{"compound": "InGaO3", "space_group": "No. 161", "method": "PBEsol", "a-axis lattice constant [Å]": 5.261, "c-axis length [Å]": 13.80, "theoretical density [g/cm³]": 7.003, "mean nearest-neighbour distance [Å]": 1.978, "minimum first-shell coordination distance d_min of Ga [Å]": 1.944, "longest Ga–neighbour distance in the first coordination sphere [Å]": 2.101}
{"compound": "Pb6SeTe5", "space_group": "No. 12", "method": "PBE", "a-axis lattice constant [Å]": 23.88, "cell length b [Å]": 4.601, "c-axis length [Å]": 7.961, "theoretical density [g/cm³]": 7.889, "mean nearest-neighbour distance [Å]": 3.219, "β (conventional cell) [degrees]": 109.4}
{"compound": "CaFe4B4", "space_group": "No. 86", "method": "PBE", "a-axis lattice constant [Å]": 6.949, "c-axis length [Å]": 3.841}
{"compound": "Mo3ReS8", "space_group": "Pmm2", "system": "-2% biaxial strain in the (010) plane", "method": "PBE+D3(BJ)", "a-axis lattice constant [Å]": 3.071, "cell length b [Å]": 12.15, "c-axis length [Å]": 5.341, "theoretical density [g/cm³]": 6.085, "mean nearest-neighbour distance [Å]": 2.384, "minimum first-shell coordination distance d_min of Mo [Å]": 2.385}
{"compound": "Co3Ni2Si10", "space_group": "No. 12", "system": "-4.5% biaxial strain in the (001) plane", "method": "PBEsol", "a-axis lattice constant [Å]": 11.37, "cell length b [Å]": 5.083, "c-axis length [Å]": 8.619, "theoretical density [g/cm³]": 5.299, "mean nearest-neighbour distance [Å]": 2.247, "minimum first-shell coordination distance d_min of Co [Å]": 2.236}
{"compound": "Co4B3", "space_group": "C2/c", "system": "at 5 GPa", "method": "PBEsol", "a-axis lattice constant [Å]": 6.215, "cell length b [Å]": 4.819, "c-axis length [Å]": 7.513, "theoretical density [g/cm³]": 8.056, "mean nearest-neighbour distance [Å]": 1.935, "minimum first-shell coordination distance d_min of Co [Å]": 1.966}
{"compound": "Mn6RuPdN2", "space_group": "P4/mmm", "system": "+0.75% biaxial strain in the (001) plane", "method": "PBE", "remark": "doubtful", "a-axis lattice constant [Å]": 3.907, "c-axis length [Å]": 7.743, "theoretical density [g/cm³]": 7.938, "mean nearest-neighbour distance [Å]": 2.098, "minimum first-shell coordination distance d_min of Mn [Å]": 1.933, "longest Mn–neighbour distance in the first coordination sphere [Å]": 1.960}
{"compound": "NaCrSe2", "space_group": "No. 166", "method": "PBEsol", "a-axis lattice constant [Å]": 3.717, "c-axis length [Å]": 20.21, "theoretical density [g/cm³]": 4.797, "mean nearest-neighbour distance [Å]": 2.636, "minimum first-shell coordination distance d_min of Na [Å]": 2.954, "longest Na–neighbour distance in the first coordination sphere [Å]": 2.954, "lab value": "a = 3.71, c = 20.29 Å (NaHF2 type, hexagonal axes)"}
{"compound": "LaRu3Si2", "space_group": "No. 191", "system": "-1.2% biaxial strain in the (0001) plane", "method": "PBEsol", "a-axis lattice constant [Å]": 5.542, "c-axis length [Å]": 3.637, "theoretical density [g/cm³]": 8.554, "mean nearest-neighbour distance [Å]": 2.552, "minimum first-shell coordination distance d_min of Si [Å]": 2.422, "longest Si–neighbour distance in the first coordination sphere [Å]": 2.422, "lab value": "unstrained LaRu3Si2 (P6/mmm): a = 5.676, c = 3.558 Å (powder XRD at room temperature)"}
{"compound": "ideal beta-cristobalite silica", "system": "at 1.5 GPa", "method": "PBE", "a-axis lattice constant [Å]": 7.439, "theoretical density [g/cm³]": 1.939, "mean nearest-neighbour distance [Å]": 1.611, "minimum first-shell coordination distance d_min of O [Å]": 1.611, "longest O–neighbour distance in the first coordination sphere [Å]": 1.611, "(V − V0)/V0 [%]": -1.024, "lab value": "SiO2 (α-cristobalite (cubic), Fd-3m) at ambient pressure: a = 7.16 Å (high-temperature cubic form); SiO2 (β-cristobalite, Fd-3m) at ambient pressure: density = 2.2 g/cm³ (high-temperature form)"}
{"compound": "ordered Si1.5Ge0.5C", "space_group": "No. 156", "method": "PBE", "a-axis lattice constant [Å]": 3.212, "c-axis length [Å]": 8.865, "theoretical density [g/cm³]": 3.792, "mean nearest-neighbour distance [Å]": 1.991}
{"compound": "ordered BaZrSe1.5Te1.5", "space_group": "No. 187", "method": "PBE", "a-axis lattice constant [Å]": 7.541, "c-axis length [Å]": 6.553, "theoretical density [g/cm³]": 5.540, "mean nearest-neighbour distance [Å]": 2.972}